Relaxed structures from a DFT study of Ni on Si's site in HfSiO4 (I41/amd)

They can include metastable forms and reference structures, such as a clean host or a free molecule. Learned potentials proposed many of the starting structures, and made any amorphous part.

A periodic cell (Hf16NiO64Si15, charge +1, atomic moments summing to 2.8 μB), relaxed in r2SCAN with forces of up to 0.22 eV/Å left:
96
Lattice="6.5812 -6.5812 5.9708 6.5812 6.5812 5.9708 -6.5812 -6.5812 5.9708" pbc="T T T"
O -1.198 -1.6 2.628
O 1.221 -1.637 2.656
Si 0.001 -1.633 3.732
Hf 3.351 1.629 3.74
O 3.306 -0.434 4.144
O 3.298 -2.87 4.153
O -0.006 -2.858 4.802
O -0.036 -0.423 4.821
Hf -0.001 -4.936 5.224
Si 3.288 -1.649 5.225
O 4.513 -4.974 5.628
O -4.514 -4.9 5.63
O -2.078 -4.93 5.648
O 2.079 -4.944 5.647
O 4.52 1.643 5.641
O 2.086 1.652 5.653
O 2.067 -1.639 6.297
O 4.503 -1.632 6.306
Si -3.303 -4.938 6.718
Si 3.304 -4.935 6.717
Hf -0.009 -1.652 6.713
Hf 6.568 -1.584 6.707
Si 3.306 1.648 6.726
Hf 6.598 4.875 6.707
O 6.757 -6.156 7.003
O 6.404 -3.716 7.003
O 0.003 -6.153 7.122
O -0.002 -3.72 7.123
O 6.577 0.439 7.136
O 6.585 2.852 7.137
O -3.298 -6.158 7.794
O 3.336 -6.134 7.821
O -3.336 -3.738 7.821
O 3.3 -3.716 7.794
O 3.302 0.433 7.804
O 3.314 2.868 7.799
Hf -3.283 -8.236 8.209
Hf 3.294 -8.224 8.213
Si 0 -4.936 8.194
Ni 6.583 -4.935 8.21
Hf 3.283 -1.638 8.211
Si 6.582 1.645 8.227
O -1.212 -8.216 8.617
O 1.224 -8.203 8.621
O -1.224 -1.669 8.622
O 1.213 -1.656 8.616
O 5.36 -1.654 8.626
O 7.78 -1.692 8.6
O -1.206 -4.941 9.285
O 1.206 -4.932 9.284
O 5.365 1.647 9.297
O 7.798 1.642 9.299
O 7.802 -5.114 9.418
O 5.362 -4.761 9.417
Si 0.004 -8.212 9.693
Hf 3.23 -4.922 9.716
Si -0.003 -1.66 9.694
Si 6.58 -1.659 9.703
Hf 9.866 1.636 9.704
Hf 3.297 1.654 9.709
O 3.301 -9.43 10.107
O 3.297 -6.995 10.123
O 3.277 -2.858 10.114
O 9.867 -2.876 10.123
O 3.285 -0.421 10.123
O 9.863 -0.444 10.107
O 0.006 -9.432 10.766
O -0.003 -6.998 10.778
O 0.002 -2.875 10.778
O 6.619 -2.869 10.791
O -0.007 -0.441 10.767
O 6.589 -0.434 10.773
Hf 0.001 -11.518 11.122
Si 3.285 -8.221 11.195
Hf 0.003 -4.936 11.196
Si 9.878 -1.651 11.196
Si 3.294 -1.643 11.195
Hf 6.581 -4.937 11.269
O 2.062 -4.933 11.613
O 4.497 -4.942 11.625
O 2.059 -8.233 12.267
O 4.494 -8.237 12.283
O 2.079 -1.66 12.276
O 4.515 -1.652 12.267
O 8.67 -1.636 12.285
O 11.103 -1.641 12.268
Si 3.276 -4.94 12.697
Hf 6.59 -1.64 12.684
O 6.579 -6.157 13.113
O 6.586 -3.715 13.113
O 3.268 -6.161 13.769
O 3.28 -3.724 13.774
Hf 3.287 -8.23 14.178
Si 6.581 -4.936 14.181
O 5.361 -4.94 15.249
O 7.803 -4.933 15.249

A periodic cell (Hf16NiO64Si15, charge +1, atomic moments summing to 4.7 μB), relaxed in r2SCAN with forces of up to 0.14 eV/Å left:
96
Lattice="6.5812 -6.5812 5.9708 6.5812 6.5812 5.9708 -6.5812 -6.5812 5.9708" pbc="T T T"
O -1.214 -1.631 2.644
O 1.215 -1.631 2.646
Si 0 -1.635 3.726
Hf 3.355 1.644 3.756
O 3.294 -2.863 4.149
O 3.299 -0.427 4.149
O 0 -2.854 4.805
O 0 -0.413 4.803
Hf 0 -4.936 5.224
Si 3.292 -1.645 5.225
O -4.524 -4.936 5.647
O -2.082 -4.936 5.645
O 2.083 -4.937 5.644
O 4.524 -4.937 5.646
O 4.52 1.645 5.649
O 2.082 1.645 5.669
O 2.074 -1.643 6.301
O 4.51 -1.638 6.301
Si -3.301 -4.936 6.723
Si 3.302 -4.936 6.723
Hf 0 -1.651 6.713
Hf 6.583 -1.58 6.693
Si 3.304 1.645 6.734
Hf 6.583 4.871 6.693
O 6.58 -6.221 7.029
O 6.582 -3.651 7.029
O 0 -6.152 7.119
O 0.001 -3.721 7.12
O 6.582 0.441 7.137
O 6.581 2.849 7.137
O -3.304 -6.152 7.803
O 3.304 -6.15 7.805
O -3.304 -3.722 7.805
O 3.305 -3.722 7.804
O 3.307 0.427 7.807
O 3.308 2.863 7.807
Hf -3.291 -8.228 8.21
Hf 3.291 -8.227 8.212
Si 0 -4.936 8.194
Ni 6.582 -4.936 8.21
Hf 3.29 -1.645 8.21
Si 6.582 1.645 8.226
O -1.219 -8.21 8.613
O 1.219 -8.21 8.613
O -1.219 -1.662 8.614
O 1.219 -1.662 8.613
O 5.367 -1.659 8.616
O 7.796 -1.66 8.616
O -1.203 -4.936 9.284
O 1.204 -4.937 9.284
O 5.366 1.644 9.3
O 7.797 1.645 9.3
O 5.296 -4.939 9.391
O 7.867 -4.937 9.391
Si 0 -8.214 9.686
Hf 3.226 -4.937 9.73
Si 0.001 -1.658 9.686
Si 6.581 -1.657 9.697
Hf 3.296 1.645 9.708
Hf 9.866 1.645 9.705
O 3.289 -9.444 10.119
O 3.284 -7.008 10.12
O 3.284 -2.864 10.119
O 9.879 -2.864 10.119
O 3.289 -0.428 10.119
O 9.874 -0.429 10.119
O -0.001 -9.436 10.751
O 0 -6.999 10.771
O 0 -2.874 10.771
O 6.582 -2.879 10.773
O 0 -0.436 10.751
O 6.582 -0.438 10.776
Hf 0.001 -11.517 11.141
Si 3.291 -8.226 11.195
Hf 0.002 -4.937 11.197
Hf 6.581 -4.937 11.25
Si 3.29 -1.647 11.195
Si 9.873 -1.646 11.196
O 2.062 -4.936 11.62
O 4.501 -4.936 11.641
O 2.071 -8.221 12.27
O 4.508 -8.226 12.272
O 2.073 -1.653 12.272
O 11.091 -1.652 12.272
O 4.508 -1.649 12.271
O 8.656 -1.648 12.273
Si 3.278 -4.936 12.705
Hf 6.581 -1.64 12.684
O 6.582 -6.156 13.108
O 6.582 -3.716 13.108
O 3.274 -6.156 13.777
O 3.275 -3.718 13.778
Hf 3.291 -8.226 14.178
Si 6.582 -4.936 14.181
O 5.362 -4.936 15.254
O 7.802 -4.936 15.254

A periodic cell (Hf16NiO64Si15, charge -3, atomic moments summing to 1 μB), relaxed in r2SCAN with forces of up to 0.21 eV/Å left:
96
Lattice="6.5812 -6.5812 5.9708 6.5812 6.5812 5.9708 -6.5812 -6.5812 5.9708" pbc="T T T"
O 1.215 -1.62 2.63
O -1.233 -1.653 2.656
Si -0.002 -1.637 3.703
Hf 3.292 1.644 3.816
O 3.277 -2.864 4.136
O 3.288 -0.444 4.144
O -0.001 -2.867 4.78
O 0.04 -0.456 4.813
Hf -0.034 -4.939 5.227
Si 3.285 -1.655 5.216
O -4.495 -4.958 5.56
O 4.445 -4.932 5.577
O -2.111 -4.947 5.66
O 2.045 -4.941 5.654
O 4.542 1.63 5.67
O 2.098 1.575 5.781
O 2.078 -1.663 6.294
O 4.498 -1.641 6.283
Hf 6.565 4.967 6.635
Si -3.377 -4.948 6.746
Si 3.288 -4.948 6.713
Hf 6.576 -1.747 6.664
Hf 0.003 -1.639 6.688
Si 3.342 1.618 6.771
O 6.449 -6.277 6.859
O 6.534 -3.669 6.91
O -0.01 -6.154 7.109
O -0.006 -3.73 7.107
O 6.589 0.406 7.14
O 6.582 2.844 7.134
O -3.253 -6.185 7.796
O 3.305 -6.179 7.765
O -3.251 -3.704 7.783
O 3.317 -3.726 7.776
O 3.369 0.398 7.838
O 3.34 2.854 7.824
Ni 7.142 -5.07 8.063
Hf -3.302 -8.222 8.2
Hf 3.302 -8.228 8.199
Si 0.016 -4.942 8.204
Hf 3.309 -1.676 8.203
Si 6.579 1.627 8.202
O -1.225 -8.193 8.589
O 1.223 -8.191 8.579
O -1.216 -1.702 8.565
O 1.232 -1.713 8.577
O 5.363 -1.667 8.611
O 7.81 -1.692 8.634
O 1.236 -4.951 9.263
O -1.193 -4.94 9.282
O 5.368 1.641 9.302
O 7.788 1.641 9.296
O 5.333 -4.974 9.47
O 7.955 -4.674 9.608
Si 0.003 -1.705 9.636
Si 0.003 -8.203 9.651
Hf 3.431 -4.951 9.723
Si 6.577 -1.66 9.684
Hf 3.279 1.63 9.717
Hf 9.864 1.637 9.705
O 3.283 -9.45 10.111
O 3.273 -7.031 10.106
O 3.293 -2.869 10.109
O 9.951 -2.851 10.116
O 3.296 -0.451 10.113
O 9.864 -0.433 10.118
O -0.005 -0.462 10.632
O -0.001 -9.445 10.655
O 0.006 -7.009 10.747
O 0 -2.898 10.737
O 6.576 -0.418 10.747
O 6.524 -2.809 10.824
Hf 6.569 -4.922 11.108
Hf -0.034 -11.535 11.239
Si 3.288 -8.235 11.184
Hf 0.027 -4.958 11.182
Si 3.291 -1.662 11.187
Si 9.873 -1.65 11.188
O 2.057 -4.949 11.63
O 4.493 -4.935 11.713
O 4.513 -8.218 12.243
O 8.645 -1.664 12.246
O 2.086 -8.24 12.268
O 2.077 -1.663 12.255
O 4.496 -1.657 12.271
O 11.067 -1.68 12.273
Si 3.251 -4.947 12.72
Hf 6.573 -1.656 12.669
O 6.564 -6.189 13.117
O 6.576 -3.705 13.117
O 3.244 -6.171 13.787
O 3.239 -3.723 13.788
Hf 3.287 -8.255 14.175
Si 6.576 -4.948 14.164
O 7.817 -4.954 15.207
O 5.336 -4.942 15.217

A periodic cell (Hf16NiO64Si15, charge -3, atomic moments summing to 1 μB), relaxed in r2SCAN with forces of up to 0.41 eV/Å left:
96
Lattice="6.5812 -6.5812 5.9708 6.5812 6.5812 5.9708 -6.5812 -6.5812 5.9708" pbc="T T T"
O -1.216 -1.636 2.644
O 1.234 -1.639 2.679
Si -0.005 -1.642 3.72
Hf 3.251 1.619 3.796
O 3.356 -0.465 4.137
O 3.294 -2.884 4.162
O -0.006 -2.886 4.783
O -0.073 -0.49 4.858
Hf -0.012 -4.947 5.224
Si 3.286 -1.656 5.221
O 4.452 -4.998 5.584
O -4.483 -4.904 5.595
O 2.054 -4.951 5.657
O -2.081 -4.937 5.657
O 4.531 1.638 5.668
O 2.092 1.69 5.776
O 2.055 -1.639 6.276
O 4.475 -1.598 6.308
Hf 6.558 -1.701 6.645
Si -3.326 -4.944 6.732
Si 3.297 -4.944 6.719
Hf -0.015 -1.646 6.699
Hf 6.586 5.027 6.667
Si 3.336 1.653 6.769
O 6.642 -6.238 6.911
O 6.349 -3.599 6.86
O -0.003 -6.157 7.11
O -0.005 -3.731 7.113
O 6.571 0.427 7.137
O 6.588 2.866 7.142
O -3.28 -6.181 7.773
O 3.318 -6.155 7.795
O -3.3 -3.726 7.804
O 3.296 -3.705 7.76
O 3.33 0.425 7.832
O 3.362 2.875 7.836
Hf -3.302 -8.221 8.207
Hf 3.313 -8.208 8.207
Si 0.008 -4.945 8.207
Ni 6.847 -4.802 8.17
Hf 3.298 -1.661 8.205
Si 6.579 1.645 8.204
O -1.216 -8.194 8.575
O 1.233 -8.164 8.578
O -1.235 -1.705 8.588
O 1.215 -1.691 8.581
O 7.786 -1.679 8.604
O 5.339 -1.645 8.643
O -1.209 -4.952 9.275
O 1.228 -4.936 9.269
O 5.367 1.638 9.302
O 7.791 1.633 9.298
O 5.305 -4.838 9.494
Si 0.008 -8.187 9.643
O 7.932 -5.208 9.584
Hf 3.41 -4.933 9.737
Si -0.007 -1.689 9.652
Si 6.576 -1.67 9.683
Hf 3.276 1.647 9.721
Hf 9.874 1.628 9.712
O 3.296 -9.438 10.111
O 3.294 -7.02 10.121
O 3.257 -2.851 10.106
O 9.865 -2.867 10.118
O 9.85 -0.451 10.104
O 3.277 -0.427 10.128
O 0.033 -9.431 10.639
O -0.007 -6.992 10.742
O -0.001 -2.886 10.744
O -0.019 -0.447 10.654
O 6.632 -2.842 10.802
O 6.583 -0.434 10.757
Hf 6.577 -4.96 11.108
Si 3.286 -8.231 11.192
Hf 0.013 -4.933 11.188
Si 3.288 -1.653 11.19
Si 9.867 -1.656 11.189
Hf -0.018 -11.521 11.28
O 2.054 -4.942 11.638
O 4.493 -4.967 11.723
O 4.516 -1.668 12.248
O 4.49 -8.251 12.277
O 2.072 -8.231 12.26
O 2.092 -1.676 12.276
O 11.079 -1.659 12.259
O 8.663 -1.642 12.273
Si 3.251 -4.949 12.728
Hf 6.587 -1.666 12.663
O 6.577 -6.18 13.123
O 6.574 -3.703 13.125
O 3.235 -6.175 13.795
O 3.25 -3.725 13.798
Hf 3.266 -8.255 14.173
Si 6.579 -4.941 14.176
O 5.342 -4.944 15.231
O 7.819 -4.94 15.223

A periodic cell (Hf42NiO168Si41, charge -2, atomic moments summing to 1.9 μB), relaxed in r2SCAN with forces of up to 0.11 eV/Å left:
252
Lattice="-13.1625 0 5.9708 -6.5812 -13.1625 0 3.2906 3.2906 14.927" pbc="T T T"
O -4.491 -8.204 0.32
Si -3.287 -4.936 0.746
O -6.478 -12.83 0.891
O -6.543 -10.252 0.951
O -9.843 -12.735 1.836
O -3.285 -6.15 1.827
O -3.287 -3.717 1.823
Ni -6.684 -11.607 2.237
Si -6.578 -4.944 2.234
Hf -3.272 -1.631 2.239
O -1.215 -1.618 2.641
O -7.802 -8.248 2.656
O -5.357 -8.233 2.654
O -5.356 -1.643 2.651
O -11.964 -11.517 3.328
O -7.794 -4.934 3.317
O -5.362 -4.931 3.317
O -7.9 -11.417 3.589
Si -6.578 -8.233 3.723
Hf -9.867 -4.943 3.726
Hf -3.29 -4.934 3.721
Si -6.571 -1.645 3.731
Hf -9.846 -11.51 3.813
O -9.854 -2.871 4.129
O -9.915 -9.424 4.167
O -9.865 -7 4.156
O -3.292 -6.996 4.153
O -3.282 -2.868 4.15
O -3.308 -0.439 4.161
O -13.164 -9.443 4.816
O -13.158 -7.014 4.811
O -6.583 -6.993 4.79
O -6.574 -2.862 4.807
O -0.005 -0.452 4.833
O -6.58 -0.432 4.814
O -6.571 -9.392 4.862
Hf -13.169 -11.518 5.221
Hf -6.59 -11.497 5.202
Si -9.883 -8.213 5.238
Hf -13.159 -4.943 5.235
Hf -6.582 -4.937 5.217
Si -9.856 -1.656 5.211
Si -3.295 -1.653 5.231
O -17.621 -11.507 5.584
O -11.083 -4.938 5.634
O -8.653 -4.93 5.637
O -4.507 -4.932 5.635
O -2.072 -4.932 5.636
O -15.225 -11.519 5.656
O -11.123 -11.515 5.683
O -8.682 -11.527 5.777
O -15.228 -8.227 6.296
O -11.096 -8.211 6.322
O -8.669 -8.219 6.322
O -4.497 -8.214 6.318
O -11.068 -1.689 6.281
O -4.512 -1.654 6.312
O -8.643 -1.643 6.293
O -2.085 -1.649 6.318
Hf -13.152 -1.611 6.642
Si -16.463 -11.514 6.724
Hf -13.169 -8.233 6.724
Hf -6.584 -8.231 6.712
Si -9.87 -4.93 6.717
Si -3.29 -4.934 6.711
Hf -6.585 -1.642 6.719
Si -9.922 -11.517 6.778
O -13.17 -10.299 7.14
O -13.163 -6.166 7.137
O -6.586 -6.15 7.122
O -13.16 -3.739 7.119
O -6.585 -3.717 7.127
O -6.587 0.426 7.14
O -6.589 -10.28 7.159
O -0.004 0.414 7.154
O -16.467 -10.292 7.794
O -9.929 -10.294 7.849
O -9.874 -6.146 7.799
O -3.287 -6.149 7.79
O -9.866 -3.717 7.798
O -3.294 -3.719 7.792
O -9.896 0.424 7.79
O -3.354 0.426 7.851
Si -13.182 -11.518 8.22
Si -6.593 -11.517 8.204
Hf -16.468 -8.239 8.209
Hf -9.878 -8.221 8.223
Hf -3.29 -8.225 8.217
Si -13.161 -4.939 8.205
Si -6.586 -4.936 8.201
Hf -9.887 -1.629 8.204
Hf -3.296 -1.643 8.22
O -14.383 -8.223 8.624
O -11.95 -8.223 8.636
O -7.805 -8.219 8.632
O -5.363 -8.219 8.63
O -5.371 -1.651 8.628
O -11.936 -1.644 8.617
O -7.803 -1.649 8.62
O -1.222 -1.649 8.626
O -14.386 -11.517 9.3
O -11.961 -11.515 9.302
O -14.377 -4.939 9.288
O -11.946 -4.942 9.289
O -7.8 -4.938 9.284
O -5.366 -4.939 9.273
O -1.228 1.643 9.293
O 1.211 1.646 9.279
O -18.486 -11.483 9.493
Hf -16.539 -11.512 9.744
Si -13.172 -8.223 9.706
Si -6.583 -8.225 9.704
Hf -9.873 -4.929 9.697
Hf -3.289 -4.93 9.683
Si -13.159 -1.633 9.686
Si -6.591 -1.647 9.702
Si 0 -1.648 9.696
Hf -3.309 1.648 9.728
O -16.436 -9.426 10.128
O -9.867 -9.437 10.137
O -9.87 -7.004 10.123
O -3.288 -7.007 10.109
O -9.873 -2.869 10.122
O -3.291 -2.853 10.107
O -9.861 -0.44 10.123
O -3.289 -0.427 10.134
O -13.165 -9.435 10.79
O -6.585 -9.446 10.776
O -13.169 -7.005 10.784
O -6.585 -7.006 10.778
O -13.165 -2.865 10.76
O -6.591 -2.865 10.778
O -6.584 -0.435 10.786
O -0.004 -0.434 10.776
Hf -13.181 -11.517 11.181
Si -16.449 -8.215 11.202
Si -9.865 -8.217 11.208
Si -3.291 -8.224 11.197
Hf -13.162 -4.927 11.188
Hf -6.583 -4.937 11.187
Si -9.869 -1.65 11.198
Si -3.29 -1.648 11.201
Hf -0.005 1.642 11.182
O -15.216 -11.516 11.642
O -11.088 -4.938 11.607
O -8.657 -4.938 11.606
O -4.508 -4.895 11.566
O -2.069 -4.896 11.566
O -4.512 1.646 11.617
O -2.078 1.643 11.616
O -17.659 -11.517 11.708
O -4.523 -8.218 12.247
O -15.231 -8.216 12.283
O -11.085 -8.218 12.28
O -8.65 -8.219 12.287
O -11.081 -1.65 12.283
O -8.653 -1.651 12.281
O -2.07 -1.65 12.274
O -4.509 -1.649 12.274
Si -3.288 -4.902 12.645
Hf -13.159 -8.224 12.689
Hf -6.565 -8.228 12.699
Si -9.872 -4.94 12.686
Hf -13.165 -1.628 12.674
Hf -6.579 -1.646 12.687
Hf 0.002 -1.647 12.684
Si -9.842 1.645 12.723
Si -3.295 1.641 12.695
O -13.15 -10.297 13.104
O -6.583 -10.31 13.087
O -13.155 -6.149 13.097
O -6.583 -6.146 13.091
O -13.157 -3.715 13.09
O -6.584 -3.72 13.093
O -6.573 0.425 13.102
O -0.004 0.423 13.092
O -3.289 -6.137 13.662
O -3.288 -3.697 13.732
O -16.415 -10.297 13.798
O -9.872 -10.301 13.77
O -9.872 -6.156 13.767
O -9.87 -3.726 13.766
O -9.833 0.423 13.798
O -3.29 0.424 13.771
Hf -9.863 -8.229 14.189
Hf -3.269 -8.228 14.201
Si -13.155 -4.929 14.17
Si -6.584 -4.934 14.176
Hf -9.87 -1.654 14.186
Hf -3.288 -1.661 14.196
Si -6.568 1.644 14.175
Si -0.004 1.641 14.172
O -14.374 -8.222 14.594
O -11.943 -8.226 14.593
O -7.801 -8.231 14.616
O -5.387 -8.232 14.572
O -11.942 -1.651 14.594
O -7.795 -1.659 14.594
O -5.365 -1.649 14.59
O -1.21 -1.64 14.59
O -14.375 -4.932 15.242
O 1.209 1.627 15.244
O -11.941 -4.931 15.253
O -7.803 -4.94 15.252
O -5.374 -4.925 15.252
O -7.782 1.645 15.254
O -5.353 1.642 15.257
O -1.219 1.651 15.253
Hf -3.285 -5.015 15.627
Si -13.158 -8.227 15.674
Si -6.568 -8.225 15.69
Hf -9.864 -4.943 15.676
Si -6.577 -1.657 15.672
Hf -9.866 1.633 15.667
Hf -3.282 1.642 15.68
O -16.455 -9.446 16.092
O -9.876 -9.445 16.089
O -9.878 -7.014 16.087
O -9.869 -2.876 16.085
O -3.287 -2.856 16.078
O -9.871 -0.451 16.084
O -3.287 -0.423 16.093
O -13.159 -9.45 16.742
O -13.159 -7.004 16.742
O -13.159 -2.863 16.746
O -6.574 -0.437 16.745
O -6.578 -7.003 16.759
O -6.578 -2.869 16.755
Si -9.876 -8.229 17.173
Hf -6.565 -4.954 17.172
Hf -13.155 -4.936 17.157
Si -9.869 -1.662 17.167
Hf -6.571 1.64 17.154
O -11.094 1.583 17.532
O -8.649 1.587 17.535
O -11.082 -4.938 17.577
O -8.653 -4.936 17.577
O -4.497 1.645 17.577
O -15.218 -8.222 18.215
O -11.101 -8.228 18.243
O -11.089 -1.662 18.241
O -8.65 -1.661 18.242
Si -9.873 1.596 18.604
Hf -13.167 -8.227 18.663
Si -9.866 -4.939 18.659
O -13.153 -6.141 19.055
O -13.153 -3.716 19.06
O -6.575 2.848 19.054
O -9.883 2.838 19.603
O -9.87 0.392 19.696
Si -13.153 -4.931 20.143
O -11.945 -1.652 20.56

A periodic cell (Hf42NiO168Si41, atomic moments summing to 1.9 μB), relaxed in r2SCAN:
252
Lattice="-13.1625 0 5.9708 -6.5812 -13.1625 0 3.2906 3.2906 14.927" pbc="T T T"
O -4.516 -8.232 0.327
Si -3.289 -4.935 0.749
O -6.431 -12.748 1.009
O -6.736 -10.286 1.009
O -9.832 -12.716 1.844
O -3.297 -6.155 1.825
O -3.282 -3.715 1.827
Ni -6.584 -11.518 2.239
Si -6.58 -4.928 2.241
Hf -3.279 -1.636 2.239
O -5.382 -8.265 2.635
O -1.198 -1.608 2.635
O -7.805 -8.234 2.657
O -5.355 -1.636 2.655
O -11.954 -11.511 3.318
O -7.796 -4.932 3.319
O -5.362 -4.931 3.316
O -7.813 -11.364 3.47
Hf -9.896 -11.502 3.748
Si -6.585 -8.237 3.733
Hf -9.871 -4.935 3.729
Hf -3.29 -4.935 3.731
Si -6.574 -1.642 3.732
O -9.899 -9.434 4.149
O -9.872 -7.006 4.149
O -3.305 -7.016 4.139
O -9.86 -2.862 4.139
O -3.275 -2.855 4.14
O -3.281 -0.42 4.151
O -13.166 -9.445 4.813
O -6.551 -9.431 4.838
O -13.165 -7.015 4.814
O -6.578 -7.009 4.802
O -6.575 -2.861 4.809
O -6.58 -0.426 4.811
O -0.03 -0.442 4.839
Hf -13.174 -11.518 5.229
Si -9.878 -8.221 5.229
Hf -13.163 -4.945 5.223
Hf -6.58 -4.937 5.22
Si -9.864 -1.648 5.221
Si -3.286 -1.641 5.225
Hf -6.582 -11.517 5.262
O -17.661 -11.486 5.61
O -15.24 -11.514 5.647
O -11.1 -11.514 5.644
O -11.089 -4.936 5.638
O -8.655 -4.934 5.637
O -4.506 -4.932 5.633
O -2.075 -4.936 5.633
O -8.669 -11.524 5.669
O -15.246 -8.239 6.31
O -11.093 -8.22 6.31
O -8.657 -8.229 6.304
O -4.504 -8.224 6.311
O -11.078 -1.672 6.301
O -8.649 -1.645 6.301
O -4.506 -1.644 6.3
O -2.076 -1.648 6.313
Si -16.468 -11.52 6.715
Si -9.89 -11.517 6.733
Hf -13.168 -8.232 6.72
Hf -6.581 -8.226 6.718
Si -9.871 -4.936 6.716
Si -3.29 -4.935 6.713
Hf -13.146 -1.669 6.703
Hf -6.577 -1.646 6.716
O -13.165 -10.302 7.134
O -6.582 -10.298 7.146
O -13.166 -6.16 7.131
O -6.582 -6.152 7.125
O -13.159 -3.728 7.132
O -6.581 -3.721 7.127
O -6.58 0.427 7.132
O 0.001 0.426 7.146
O -16.495 -10.317 7.814
O -9.884 -10.299 7.809
O -9.872 -6.153 7.796
O -3.289 -6.151 7.792
O -9.869 -3.722 7.798
O -3.293 -3.719 7.795
O -9.882 0.422 7.791
O -3.306 0.427 7.809
Si -13.159 -11.52 8.211
Hf -16.464 -8.234 8.209
Hf -9.876 -8.226 8.213
Hf -3.29 -8.225 8.206
Si -13.163 -4.945 8.212
Si -6.582 -4.937 8.206
Hf -9.868 -1.648 8.209
Hf -3.29 -1.645 8.211
Si 0.001 1.645 8.221
O -14.388 -8.234 8.625
O -11.952 -8.228 8.626
O -7.801 -8.225 8.624
O -5.365 -8.225 8.623
O -11.938 -1.639 8.628
O -7.795 -1.649 8.619
O -5.364 -1.647 8.622
O -1.215 -1.646 8.627
O -14.376 -11.523 9.289
O -11.947 -11.518 9.295
O -14.381 -4.941 9.287
O -11.946 -4.942 9.289
O -7.798 -4.939 9.286
O -5.366 -4.938 9.284
O -1.217 1.643 9.296
O 1.22 1.646 9.294
O -18.515 -11.671 9.439
Hf -16.432 -11.532 9.717
Si -13.169 -8.23 9.704
Si -6.583 -8.227 9.701
Hf -9.872 -4.937 9.701
Hf -3.29 -4.931 9.695
Si -13.158 -1.635 9.705
Si -6.58 -1.646 9.701
Si 0.003 -1.645 9.705
Hf -3.291 1.645 9.709
O -16.463 -9.452 10.12
O -9.871 -9.442 10.12
O -9.873 -7.01 10.116
O -3.291 -7.007 10.107
O -9.872 -2.867 10.118
O -3.291 -2.857 10.112
O -9.846 -0.438 10.117
O -3.288 -0.427 10.119
O -13.166 -9.446 10.783
O -6.583 -9.444 10.78
O -13.169 -7.011 10.781
O -6.584 -7.009 10.78
O -13.165 -2.864 10.773
O -6.583 -2.863 10.78
O -6.582 -0.431 10.782
O 0.002 -0.429 10.785
Si -16.457 -8.23 11.194
Si -9.873 -8.225 11.197
Si -3.293 -8.225 11.182
Hf -13.163 -4.936 11.192
Hf -6.582 -4.936 11.192
Si -9.867 -1.651 11.198
Si -3.289 -1.644 11.196
Hf -6.574 1.644 11.199
Hf 0.002 1.643 11.198
O -17.657 -11.512 11.638
O -15.227 -11.522 11.612
O -11.089 -4.937 11.607
O -8.656 -4.939 11.607
O -4.509 -4.923 11.596
O -2.072 -4.918 11.595
O -4.503 1.647 11.612
O -2.072 1.646 11.611
O 2.076 1.628 11.599
O -15.238 -8.228 12.27
O -11.09 -8.224 12.275
O -8.657 -8.223 12.277
O -4.512 -8.224 12.257
O -8.654 -1.653 12.28
O -11.088 -1.643 12.274
O -4.505 -1.643 12.275
O -2.072 -1.644 12.276
Hf -13.165 -8.228 12.687
Hf -6.584 -8.229 12.686
Si -9.873 -4.937 12.686
Si -3.29 -4.917 12.672
Hf -13.163 -1.647 12.691
Hf -6.579 -1.646 12.688
Hf 0.001 -1.645 12.691
Si -9.854 1.645 12.702
Si -3.286 1.649 12.691
O -13.157 -10.302 13.102
O -6.581 -10.305 13.093
O -13.162 -6.153 13.098
O -6.578 -6.153 13.101
O -13.162 -3.72 13.095
O -6.588 -3.72 13.095
O -6.575 0.428 13.102
O 0.005 0.428 13.106
O -3.283 -6.139 13.736
O -16.437 -10.3 13.776
O -9.868 -10.297 13.769
O -9.872 -6.153 13.767
O -9.874 -3.721 13.766
O -3.292 -3.708 13.762
O -9.858 0.426 13.778
O -3.284 0.433 13.77
Hf -3.293 -8.226 14.142
Hf -9.87 -8.225 14.183
Si -13.162 -4.936 14.177
Si -6.587 -4.933 14.177
Hf -9.869 -1.648 14.183
Hf -3.288 -1.637 14.18
Si -6.574 1.645 14.181
Si 0.007 1.648 14.181
O -5.378 -8.257 14.566
O -14.379 -8.225 14.589
O -11.945 -8.226 14.591
O -7.799 -8.229 14.602
O -7.795 -1.65 14.594
O -11.943 -1.647 14.597
O -5.361 -1.647 14.594
O -1.216 -1.641 14.597
O -14.379 -4.933 15.254
O -11.947 -4.933 15.257
O -7.802 -4.936 15.257
O -5.373 -4.91 15.257
O -7.79 1.644 15.261
O -5.357 1.646 15.261
O -1.206 1.659 15.267
O 1.228 1.652 15.257
Si -13.163 -8.226 15.669
Si -6.571 -8.223 15.672
Hf -9.873 -4.935 15.673
Hf -3.305 -4.912 15.658
Si -6.578 -1.646 15.673
Hf -9.865 1.641 15.673
Hf -3.284 1.651 15.675
O -16.454 -9.445 16.081
O -9.874 -9.44 16.089
O -9.878 -7.007 16.087
O -9.871 -2.864 16.086
O -3.292 -2.853 16.088
O -9.869 -0.435 16.087
O -3.286 -0.421 16.089
O -13.162 -9.443 16.748
O -13.165 -7.008 16.747
O -6.573 -7.003 16.748
O -13.159 -2.861 16.755
O -6.581 -2.86 16.756
O -6.578 -0.429 16.751
Si -9.879 -8.223 17.165
Hf -13.162 -4.934 17.164
Hf -6.585 -4.933 17.167
Si -9.871 -1.649 17.167
Hf -6.575 1.646 17.163
O -11.089 -4.935 17.578
O -8.658 -4.935 17.58
O -8.65 1.632 17.569
O -4.5 1.649 17.578
O -15.236 -8.225 18.228
O -11.093 -8.225 18.247
O -11.087 -1.65 18.247
O -8.654 -1.651 18.247
Si -9.869 1.627 18.645
Hf -13.165 -8.223 18.654
Si -9.874 -4.939 18.659
O -13.161 -6.148 19.063
O -13.164 -3.717 19.076
O -6.582 2.863 19.073
O -9.867 0.418 19.735
O -9.877 2.849 19.708
Si -13.168 -4.938 20.15
O -11.944 -1.647 20.568
